vdW-DF-cx predicts that CoCuF4 in P-421m (2 + 2 superlattice) (remark: doubtful: the run may have ended in a false, metastable or unconverged electronic or spin state) has a density of states within about 0.4 eV of the Fermi level of 0.992 states/eV per atom, a spin polarisation near the Fermi level of -42.14 % and a largest spin moment on one atom of 2.738 μB.
PBEsol predicts that ordered AlSb₀.₅As₀.₅ in P6̄m2, #187 ((3,3) superlattice) has a bulk modulus of 76 GPa.
HSE06 gives NaAgCd₂In₂S₆ in Pm, #6 ((1,1) superlattice) a density of 4.181 g/cm³, a mean distance to the nearest neighbour of 2.491 Å, a lattice constant a of 6.009 Å, a lattice constant b of 4.101 Å, a lattice constant c of 12.53 Å and a β of the conventional cell of 90.02 °.
As measured, WIr (Pmma) has a = 4.452, b = 2.76, c = 4.811 Å (diffraction, on the paper's own axes). r²SCAN predicts that B19 WIr in Pmma has a lattice constant a of 4.465 Å, a lattice constant b of 2.771 Å, a lattice constant c of 4.834 Å, a density of 20.88 g/cm³, a mean distance to the nearest neighbour of 2.725 Å and a mean distance from Ir to its 12 nearest neighbours of 2.768 Å.
r2SCAN+SOC gives Pd₃CuAgSb in Pmma, #51 ((2,2) superlattice) a density of states within about 0.4 eV of the Fermi level of 0.398 states/eV per atom.
As measured, Nb3Sn (Pm-3n) has a volume of 18.33 Å³/atom (diffraction). SevenNet-l3i5 (machine-learned potential) gives A15 Nb₃Sn in Pm3̄n, #223 a volume of 19 Å³ per atom.
PBEsol predicts that ordered Ba₀.₅Sr₀.₅O₄ in P2/m, #10 ((1,1) superlattice) has a density of states within about 0.4 eV of the Fermi level of 1.122 states/eV per atom.
r²SCAN gives VWB₄ in Pmmm, #47 ((1,1) superlattice) a density of 9.298 g/cm³, a mean distance to the nearest neighbour of 1.930 Å, a lattice constant a of 3.029 Å, a lattice constant b of 3.125 Å, a lattice constant c of 5.246 Å and a mean distance from V to its 12 nearest neighbours of 2.333 Å.
PBEsol predicts that Nb₄PdIn in Cmmm, #65 has an energy of formation of -0.2 eV per atom.
r²SCAN gives La2Pt2CuAuZn4 in P21/m (2 + 2 superlattice) a mean distance from Au to its 4 nearest neighbours of 2.585 Å and a mean distance from Cu to its 4 nearest neighbours of 2.500 Å.
BEEF-vdW predicts that Hf₄MnFe₃ in P4/mmm, #123 (remark: doubtful: it includes the strain energy of another functional's geometry) has an energy of formation of -0.3 eV per atom.
PBEsol predicts that ScInTe₂ in P6̄m2, #187 ((4,4) superlattice) has a volume of 28 Å³ per atom.
r²SCAN predicts that ordered Hf₀.₅Zr₀.₅Ge in Pmc2₁, #26 ((2,2) superlattice) has a volume of 18 Å³ per atom.
Experimentally, TaSe2 (P63/mmc) has a volume of 21.58 Å³/atom (diffraction). r2SCAN+D3(BJ) predicts that TaSe2 in R-3m has a volume of 22 Å³ per atom.
mBEEF predicts that ordered YTa₀.₅Nb₀.₅O₄ in I4̄, #82 ((1,1) superlattice) has a mean electron mass of 3.19 electron masses.
r²SCAN predicts that Ba₂CuZn₄Ge₃ in P4̄m2, #115 has a density of 6.436 g/cm³, a mean distance to the nearest neighbour of 2.757 Å, a lattice constant a of 4.484 Å, a lattice constant c of 10.49 Å and a mean distance from Ba to its 16 nearest neighbours of 3.440 Å.